{"compound": "RbScNiN2", "space_group": "P-4m2", "method": "PBEsol", "remark": "doubtful: it includes the strain energy of another functional's geometry", "E_f [eV atom⁻¹]": -0.6}
{"compound": "TaC (tantalum(IV) carbide)", "space_group": "P3m1", "system": "at 4.5 GPa", "observed": "TaC (Fm-3m) at ambient pressure: volume 11.04 Å³/atom (diffraction)", "method": "PBE", "cell volume per atom [Å³/atom]": 14}
{"compound": "SnZrSiO6", "space_group": "P2", "method": "SevenNet-l3i5 (machine-learned potential)", "cell volume per atom [Å³/atom]": 21}
{"compound": "InAl2Bi3", "space_group": "P3m1", "method": "PET-OMat-S (machine-learned potential)", "arithmetic mean of the Voigt and Reuss shear moduli [GPa]": 17.52, "Young's modulus E in the Hill approximation [GPa]": 45.03, "single-crystal elastic constant C11 [GPa]": 61.96, "single-crystal elastic constant C12 [GPa]": 23.58, "single-crystal elastic constant C13 [GPa]": 18.75, "single-crystal elastic constant C33 [GPa]": 68.15}
{"compound": "MgB2H8", "space_group": "P42nm", "system": "-1% biaxial strain in the (100) plane", "method": "r²SCAN", "elastic strain energy [meV atom⁻¹]": 0.268, "mean in-plane normal stress in the tension-positive convention [GPa]": -0.387}
{"compound": "ZrPtS4", "space_group": "C2/m", "system": "-1.6% uniaxial strain along [001]", "method": "SCAN", "effective mass of electrons [m0]": 0.42}
{"compound": "ZrCl (zirconium(I) chloride)", "system": "sheet, +1.6% biaxial strain in its plane", "method": "LDA", "remark": "without LO-TO splitting", "maximum zone-center phonon frequency (no LO-TO splitting) [1/cm]": 310}
{"compound": "CdZnSSe", "space_group": "P3m1", "system": "+3.6% uniaxial strain along [0001]", "observed": "Cd0.5Zn0.5S0.5Se0.5 (wurtzite, P63mc): band gap 2.43 eV (film, 300 K, optical transmission)", "method": "HSEsol", "calculated direct band gap [eV]": 1.353}
{"compound": "SnGeO2", "space_group": "Cm", "method": "rev-vdW-DF2", "unit cell dimension a [angstrom]": 4.879, "cell parameter along the b axis [angstrom]": 4.704, "c-axis lattice parameter [angstrom]": 11.59, "ρ [g/cm³]": 5.580, "mean NN distance [angstrom]": 1.988, "angle β between the conventional lattice vectors a and c [degrees]": 91.02}
{"compound": "Mn3CuZn4", "space_group": "Im-3m", "method": "PBEsol", "density of states within about 0.4 eV of the Fermi energy [states/eV per atom]": 0.509, "maximum local spin moment [Bohr magnetons]": 3.085}
{"compound": "Ti2SiGeO8", "space_group": "Imm2", "method": "r²SCAN", "cell volume per atom [Å³/atom]": 10}
{"compound": "Cs2LiInI6", "space_group": "P4/mmm", "method": "PBE", "cell volume per atom [Å³/atom]": 45}
{"compound": "spinel dicadmium stannate", "method": "revPBE", "remark": "doubtful: it includes the strain energy of another functional's geometry", "total-energy difference E − E_Imma [meV atom⁻¹]": 100.4}
{"compound": "NbMoSe2Te2", "space_group": "P-6m2", "system": "+2% biaxial strain in the (0001) plane", "method": "rev-vdW-DF2", "remark": "doubtful", "elastic strain energy [meV atom⁻¹]": 8.844}
{"compound": "WPtS4", "space_group": "P2/m", "method": "r²SCAN", "density of states within about 0.2 eV of the Fermi energy [states/eV per atom]": 0.425}
{"compound": "HfW4C5", "space_group": "P-6m2", "method": "MACE-MPA-0 (machine-learned potential)", "single-crystal elastic constant C44 [GPa]": 143.5}
{"compound": "Pb3HfSn2O9", "space_group": "P4/mmm", "method": "PBE", "E_f [eV atom⁻¹]": -1.8}
{"compound": "Ni2CuSn", "space_group": "Fm-3m", "system": "-1.2% uniaxial strain along [111]", "observed": "unstrained Ni2CuSn (D0_3, Fm-3m): a = 5.934 Å", "method": "PBE", "unit cell dimension a [angstrom]": 5.981, "ρ [g/cm³]": 9.302, "mean NN distance [angstrom]": 2.560, "minimum first-shell distance around Cu [angstrom]": 2.556, "distance from copper to the furthest atom in its first coordination sphere [angstrom]": 2.601, "avg. transverse strain εT [%]": 0.304}
{"compound": "Ag5CuSn2", "space_group": "Pmm2", "method": "PET-OMAD-S (machine-learned potential)", "minimum optical phonon frequency ω_min at the Γ point (imaginary modes negative) [1/cm]": 21.54}
{"compound": "AlNbO4", "space_group": "P-4m2", "method": "LAK", "remark": "doubtful: the cell is unstable against strain in DFT", "single-crystal elastic constant C11 [GPa]": 369.1, "single-crystal elastic constant C12 [GPa]": 273.5, "single-crystal elastic constant C13 [GPa]": 72.03, "single-crystal elastic constant C33 [GPa]": 258.6, "single-crystal elastic constant C44 [GPa]": -169.6}
{"compound": "MgGeO3 (magnesium metagermanate)", "space_group": "P4mm", "observed": "MgGeO3 (Pbca): optical gap 5.68 eV (polycrystal, 295 K, diffuse reflectance)", "method": "LDA", "calculated direct band gap [eV]": 2.617}
{"compound": "Zr5C2N3", "space_group": "R-3m", "method": "MACE-MPA-0 (machine-learned potential)", "arithmetic mean of the Voigt and Reuss shear moduli [GPa]": 167.7, "Young's modulus E in the Hill approximation [GPa]": 413.6, "single-crystal elastic constant C11 [GPa]": 478.8, "single-crystal elastic constant C12 [GPa]": 148.2, "single-crystal elastic constant C13 [GPa]": 153.6, "single-crystal elastic constant C33 [GPa]": 454.7}
{"compound": "Sr2BN2Cl", "space_group": "R-3m", "method": "HSE06@PBE", "calculated direct band gap [eV]": 4.092}
{"compound": "CuAu-ordered AlGaAs2", "space_group": "P-4m2", "method": "PET-MAD-S 1.6 (machine-learned potential)", "cell volume per atom [Å³/atom]": 23}